Simulation summary

Compound  Symmetry  Theory  Average volume per atom [Å³ per atom]  measured
niobium sulfide NbS  P-6m2  r2SCAN meta-GGA  15.6  volume 15.55 Å³/atom (diffraction)
La2TaSbO8  C2  GGA-PBEsol  13.7  -
Cr1 O6 Te1 Yb1  P2_12_12  r2SCAN+U  11.8  -
Ag1 Sb1 Se4 Tl2  R3m  r2SCAN meta-GGA  25.9  -
zirconium silicide Zr5Si3  I4/mcm  r2SCAN meta-GGA  19.1  Zr5Si3 (P63/mcm): volume 18.71 Å³/atom (diffraction)
lanthanum rhodium antimonide LaRhSb  P6_3/mmc  r2SCAN meta-GGA  25.1  -
zirconium niobium oxide Zr3NbO8  I-42m  r2SCAN meta-GGA  11.2  -
Cr1 K1 La1 O6 Os1  F-43m  r2SCAN meta-GGA  12.0  -
B1 Li2 O3 Tl1  C2/m  r2SCAN meta-GGA  15.4  -
calcium gadolinium copper germanide CaGdCu2Ge2  P-3m1  r2SCAN meta-GGA  20.1  -
Br1 F2 Tl1  C2/m  optB86b-vdW  21.7  -
As2 P2 Te1  P2_1  r2SCAN meta-GGA  27.9  -